Simulation summary

| Crystal | Space group | Case | Functional | Result | expt. |
|---|---|---|---|---|---|
| L12 Ni$_3$Pd | - | - | WC | magnetic moment per atom 0.6 Bohr magnetons per atom | Ni0.75Pd0.25 (alloy, Fm-3m): saturation moment per atom = 0.59 μB |
| RbLuOS | R3m | (11-20) surface, 7.4 Å film | PBE | electron affinity 1.8 eV | - |
| NbMoW2Se8 | Pmm2 | - | r2SCAN | D(E) averaged from about 0.4 eV below to about 0.4 eV above E$_F$ 0.305 states/eV per atom | - |
| tetragonal GaInN$_2$ | P$\bar{4}$m2, No. 115 | - | GFN1-xTB (tight binding) | Hill shear modulus 39.79 GPa; VRH-averaged elastic modulus E 103.7 GPa; mixing energy relative to InN and GaN in the F$\bar{4}$3m structure -63.43 meV/atom; Poisson's ratio ν$_H$ in the Hill approximation 0.302; polycrystalline longitudinal sound velocity 4.860 km/s; shear sound speed (polycrystalline) 2.586 km/s | - |
| monoclinic C$_2$NbTa | C2/m, No. 12 | - | PET-MAD-S 1.6 (machine-learned potential) | incompressibility 234 GPa | - |
| tetragonal H$_2$KNa | P4/mmm, No. 123 | - | PBEsol | incompressibility 18 GPa | - |
| tetragonal O$_2$Rh | P4$_2$/mnm, No. 136 | neutral rhodium vacancy, 24-atom host supercell, O-rich regime | r2SCAN | defect formation energy 3.1 eV | - |
| In2GaAs2Sb | Imm2 | (010) surface, 6.5 Å film | PBEsol+D3(BJ) | electron affinity 4.2 eV | - |